DFT results

LuOF (P21/m); HSE06; volume per atom 14 Å^3/atom
AcTlCs2I6 (No. 225); HSEsol; volume per atom 55 Å^3/atom
Ag3K3As2 (No. 166); HSE06; theoretical minimum direct band gap 1.71 eV
SnPtSc (No. 190); PBE; crystal density 10.02 g/cm3; decomposition energy (negative if stable) -95 meV/atom; cohesive energy 5.27 eV/atom; total density of states (TDOS) at EF 0.45 per eV per atom
CaTlBr3 (No. 161); r²SCAN+rVV10; magnetic moment 0.0 μB per atom
Pt3BaB2 (No. 191); r2SCAN; theoretical bandgap 0.0 eV
CuRbTe (No. 194); HSE06; theoretical bandgap 1.5 eV
V5S4 (No. 87); PBE; heat of formation -0.9 eV/atom
Co2O2(SO4)·3H2O (No. 9), treated as non-magnetic; r²SCAN+rVV10; crystal density 3.40 g/cm3; cohesive energy 4.13 eV/atom
CsRbSc2Br6 (P-6m2); HSE06; theoretical bandgap 0.0 eV
PdMn2Sr2Sb4 (No. 99); PBE; volume per atom 26 Å^3/atom
Mo2MnO4 (No. 10); r²SCAN+U; magnetic moment 0.0 μB per atom
Rb3SbTe4 (No. 217); r2SCAN; heat of formation -0.8 eV/atom
IrCuSr2O6 (No. 87); r2SCAN; heat of formation -1.8 eV/atom
TlB3O5 (No. 15); r²SCAN+rVV10; magnetic moment 0.0 μB per atom
orthorhombic CaCl2 (Pnnm); r²SCAN+rVV10; volume per atom 27 Å^3/atom [observed: volume 28.09 Å³/atom (diffraction)]